Simulation summary

Q: What does r2SCAN, from the optical spectrum give for Cu3Ge18O32 (Cm) (wavelength: 555, thickness: 200)?
A: The plasma energy of the free electrons is 1.90 eV.

Q: What does r2SCAN give for disodium disilicate (P2_1/c, no. 14)?
A: The bulk modulus is 49 GPa.

Task: estimate the r2SCAN+rVV10 result for CsGaSb2 (Pna2_1, no. 33).
Answer: bulk modulus 24 GPa

Task: estimate the HSE06 result for K4ZnSeS2 (P2_1/c, no. 14).
Answer: volume 30.4 Å³ per atom

Q: What does Meep, on r2SCAN+rVV10 with the gap of HSE06 give for Hg3As4O8 (P2/c)?
A: The wire-grid extinction ratio at 193 nm is 33.1 dB and the wire-grid transmittance at 193 nm is 30 %.

Q: What does r2SCAN+D4 give for Bi3Se4 (R-3m)?
A: The density is 7.62 g/cm³, the energy above competing phases is 78 meV/atom and the states at Fermi level is 0.38 per eV per atom.

Q: What does r2SCAN give for Fe5Ga10Ge (P2/m, no. 10)?
A: The energy of formation is -0.01 eV per atom.

Task: estimate the HSE06 result for LaTaO4 (P21/c) (temperature: 300).
Answer: lattice thermal conductivity along c at 300 K by the Boltzmann equation in HSE06 1.35 W/(m K)

Task: estimate the r2SCAN result for the (111) half-Heusler HfCoBi surface (nonmagnetic calculation) (remark: may be polar).
Answer: surface energy 1.72 J/m²

Task: estimate the r2SCAN result for FeAlN2 (P-4m2, no. 115).
Answer: mean linear thermal expansion at 300 K in the full quasi-harmonic approximation by r2SCAN 3.0 10⁻⁶/K, share of the positive part of the expansion at 300 K that modes with a negative Grüneisen parameter cancel, by r2SCAN 6 % and ratio of the lattice thermal conductivity to the linear expansion at 300 K in r2SCAN 45.29 MW/m

Q: What does r2SCAN+rVV10 give for InAl2Sb3 (Imm2)?
A: The volume is 30.8 Å³ per atom.

Task: estimate the r2SCAN result for Nb5S4 (I4/m, no. 87).
Answer: volume 17.3 Å³ per atom

Q: What does the Bethe-Salpeter equation for an X-ray absorption spectrum (on r2SCAN's bands) give for oxygen monofluoride (C2, no. 5)?
A: The cross-section at the first peak of the O K edge by the Bethe-Salpeter equation is 7.09 Mb.

Q: What does r2SCAN give for the (110) zinc diarsenide surface (Pna2_1, no. 33)?
A: The surface energy is 0.59 J/m².

Q: What does r2SCAN give for InGaO3 (R3c, no. 161)?
A: The volume is 11.0 Å³ per atom.
Experimentally, InGaO3 (P63/mmc) has a volume of 11.42 Å³/atom (diffraction).

Task: estimate the HSE06 result for Na2ZnSn5 (I-42d, no. 122).
Answer: calculated least direct gap 0.83 eV

Q: What does Boltzmann equation in PET-MAD, on a structure that the potential relaxed and DFT didn't give for K6CaCl8 (Fm-3m, no. 225) (temperature: 300)?
A: The mean lattice thermal conductivity at 300 K by the Boltzmann equation in a learned potential is 1.40 W/(m K), the lattice thermal conductivity in its best direction at 300 K by the Boltzmann equation in a learned potential is 1.40 W/(m K), the lattice thermal conductivity in its worst direction at 300 K by the Boltzmann equation in a learned potential is 1.40 W/(m K), the ratio of the best direction's lattice thermal conductivity to the worst's at 300 K by the Boltzmann equation in a learned potential is 1.00, the mean lattice thermal conductivity with one isotope of each element at 300 K by the Boltzmann equation in a learned potential is 1.41 W/(m K) and the mean width of the phonons, as a share of their frequency, at 300 K by the Boltzmann equation in a learned potential is 3.73 %.

Q: What does r2SCAN give for Sc2Co (I4/mcm, no. 140)?
A: The bulk modulus is 75 GPa.

Task: estimate the Boltzmann equation in r2SCAN result for palladium monoselenide (P4_2/m, no. 84) (temperature: 300, grain: 50) (remark: without scattering by electrons).
Answer: mean lattice thermal conductivity at 300 K by the Boltzmann equation in r2SCAN 9.08 W/(m K), lattice thermal conductivity in its worst direction at 300 K by the Boltzmann equation in r2SCAN 7.24 W/(m K), ratio of the best direction's lattice thermal conductivity to the worst's at 300 K by the Boltzmann equation in r2SCAN 1.38 and mean lattice thermal conductivity in r2SCAN at 300 K in grains of 50 nm 3.5 W/(m K)

Task: estimate the r2SCAN result for SmHfZr4GeNbO16 (P222_1, no. 17) (remark: 4f levels left out).
Answer: calculated band gap 4.21 eV

Task: estimate the r2SCAN+U result for the (11-23) NiPtO3 surface (R3c, no. 161) (remark: may be polar).
Answer: surface energy 1.85 J/m²

Q: What does r2SCAN give for Ca3AuN (R-3c, no. 167)?
A: The density is 4.96 g/cm³, the cohesive energy is 3.74 eV/atom and the states at Fermi level is 0.525 per eV per atom.

Task: estimate the r2SCAN result for Bi4MoTeO12 (P2_1, no. 4).
Answer: volume 13.4 Å³ per atom

Task: estimate the r2SCAN+rVV10 result for YTe2S (Cmcm, no. 63).
Answer: bulk modulus 51 GPa

Q: What does r2SCAN give for zinc-blende cobalt mononitride?
A: The largest atomic moment is 1.12 μB, the magnetisation is 0.00 T, the size of the spin polarisation at Fermi level is 0.00 % and the lead of parallel spins over the best other order is -37 meV per magnetic atom.

Q: What does anisotropic Eliashberg theory in r2SCAN give for Ba3Al2Ge4 (P31m, no. 157)?
A: The superconducting temperature by anisotropic Eliashberg theory in r2SCAN is 7.4 K.

Q: What does AMSET without the carriers' screening of phonons (r2SCAN's bands fitted to HSE06's, with spin-orbit coupling) give for PbPtS (P2_13, no. 198) (temperature: 600, bands: hse06, carriers: holes, doping: 19)?
A: The Seebeck coefficient with 10¹⁹ holes per cm³ at 600 K by AMSET is 301 μV/K.

Task: estimate the anisotropic Eliashberg theory in r2SCAN result for Sc2BC2 (I4/mmm, no. 139) (spin-orbit: if heavy).
Answer: superconducting temperature by anisotropic Eliashberg theory in r2SCAN, with any correction for spin-orbit coupling 0.0 K

Q: What does phonons at Γ and the response to a field (r2SCAN) give for Ag2BeGeTe4 (I-4, no. 82) (temperature: 900, bands: hse06, carriers: holes, doping: 19)?
A: The static permittivity, as AMSET was given it is 13.1 and the polar phonon's effective energy is 20 meV.

Task: estimate the G₀W₀@r2SCAN result for RuOsP8 (P-31c) (start: r²SCAN, carriers: holes).
Answer: hole mass by G0W0, in the lightest direction 0.44 mₑ, hole mass by G0W0, in the heaviest direction 1.59 mₑ, assured density-of-states mass of the holes by G0W0 3.14 mₑ, complexity factor of the holes by G0W0 7.0 and assured complexity factor of the holes by G0W0 7.0

Task: estimate the HSE06 result for cubic double perovskite strontium aluminum tantalate.
Answer: calculated least direct gap 5.28 eV, calculated band gap with spin-orbit coupling 5.18 eV, density 6.76 g/cm³ and energy above competing phases -38 meV/atom

Q: What does HSE06 give for CsGaSnTe4 (P4/n) (temperature: 300)?
A: The lattice thermal conductivity in its best direction at 300 K by the Boltzmann equation in HSE06 is 1.57 W/(m K), the mean lattice thermal conductivity with one isotope of each element at 300 K by the Boltzmann equation in HSE06 is 0.68 W/(m K), the share of the heat-carrying phonons' scattering that is by four-phonon collisions at 300 K by the Boltzmann equation in HSE06 is 24.1 %, the free path beyond which half of the heat is carried at 300 K by the Boltzmann equation in HSE06 is 7.1 nm, the lattice thermal conductivity along a at 300 K by the Boltzmann equation in HSE06 is 0.21 W/(m K) and the lattice thermal conductivity along b at 300 K by the Boltzmann equation in HSE06 is 0.21 W/(m K).